[RPBE] AlSb, (110) film, about 9 Å thick: ionization potential = 4.6 eV
[DFT-PBEsol] Hf5ZrN8 [I-4, tetragonal]: static permittivity = 14
[DFT-PBE] Mg3ZnS4 [P-6m2], Li substituting for Zn, 1 in 4 (remark: doubtful: the moment doesn't fit the electron count, so bands are partly filled on this k-mesh): net spin moment of the cell = 0.593 μB, largest spin moment on one atom = 0.042 μB
[PBE0] Ca2SiCO6 [R32]: theoretical widest gap near the Fermi level = 6.322 eV, theoretical gap between filled and empty levels = 6.322 eV
[DFT-r2SCAN] FeCo2Sn3 [Pmma, orthorhombic]: density of states within about 0.4 eV of the Fermi level = 0.797 states/eV per atom, spin polarisation near the Fermi level = -32.52 %, largest spin moment on one atom = 2.527 μB
[MACE-MPA-0 (machine-learned potential)] CsRb5Au2Ge8 [Pmm2, orthorhombic]: energy of formation = -0.3 eV per atom
[PET-OMAD-S (machine-learned potential)] Hf3TiCN3 [P4mm, tetragonal], (110) surface plane, 9.0 Å slab: surface energy = 1.5 J/m²
[DFT (LDA)] Ba4Nb2O9 [P6_3/m, hexagonal], La atom occupying a Ba lattice site (site 3 of 3), 1 out of 8 (remark: doubtful: it includes the strain energy of another functional's geometry): substitution energy = -0.6 eV
[DFT-PBE] B20 chromium monosilicide, (001) surface plane, 6.8 Å slab (remark: doubtful): work function = 4.3 eV [lab value: CrSi (P213): work function 3.47 eV (298 K)]
[DFT (LDA)] 9R-zinc monosulfide, (11-20) surface plane, 3.7 Å slab: theoretical smallest direct gap = 3.001 eV [lab value: bulk ZnS (F-43m): band gap 3.7 eV (295 K, optical transmission)]
[r2SCAN+D3(BJ)-ATM] Ta2NbWMo2 [Cmm2, orthorhombic], Hf atom occupying a Nb lattice site, 1 out of 4: density of states within about 0.4 eV of the Fermi level = 0.730 states/eV per atom
[DFT-PBEsol] Au2In3Sb [R3m, rhombohedral], neutral Au monovacancy (next to 7 In and 1 Sb), +2% biaxial strain in the (0001) plane of the ordered structure, 24-atom supercell: mean outward shift of the defect site's first shell of neighbours = -0.153 Å, largest shift of a host atom = 0.266 Å
[DFT-PBE] ScNbSi2 [Pmn2_1, orthorhombic] (remark: without LO-TO splitting): top optical phonon = 415 cm⁻¹
[DFT-PBEsol] Nb2CN [R-3m], neutral B interstitial, 28-atom cell: largest shift of a host atom = 0.633 Å
[DFT-PBEsol] GaAl3B2N6 [Cm, monoclinic], neutral B monovacancy (site 2 of 2), calculated in a cell of 36 atoms: mean outward shift of the defect site's first shell of neighbours = 0.364 Å, largest shift of a host atom = 0.509 Å
[DFT-PBEsol] Lu2Pd2In [P4/mbm, tetragonal], (100) surface plane, 11.3 Å slab: work function = 3.4 eV
[PBE+D3(BJ)] Sn4C3Ge [R3m, rhombohedral]: density of states within about 0.2 eV of the Fermi level = 0.175 states/eV per atom
[HSE06+D4] InAl3N4 [P3m1, trigonal], neutral In monovacancy, calculated in a cell of 32 atoms (remark: doubtful): theoretical widest gap near the Fermi level = 0.789 eV, net spin moment of the cell = 3 μB
[DFT-HSE06] zinc telluride, (110) surface plane, 10.9 Å slab: theoretical band gap = 2.5 eV [lab value: bulk ZnTe (F-43m): band gap 2.3 eV (bulk)]
[rev-vdW-DF2] Ge2SbBiSe5 [P3m1, trigonal], ultrathin sheet, 1-layer slab: theoretical smallest direct gap = 0.803 eV
[DFT-PBEsol] Hf2ZrS6 [C2/m]: hole mass (harmonic mean over directions) = 0.618 m_e
[DFT-PBEsol] elemental selenium [P3_121, trigonal], -1% biaxial strain in the (0001) plane: theoretical widest gap near the Fermi level = 0.267 eV, theoretical gap between filled and empty levels = 0.267 eV [lab value: unstrained Se (hexagonal, P3121): band gap 1.74 eV (300 K)]
[DFT-PBEsol] B2 MnRh, (110) surface plane, 4.2 Å slab: surface energy = 2.2 J/m²
[DFT-PBEsol] Zr4TaC5 [I4/mmm, tetragonal], (110) surface plane, 9.2 Å slab: surface energy = 1.7 J/m²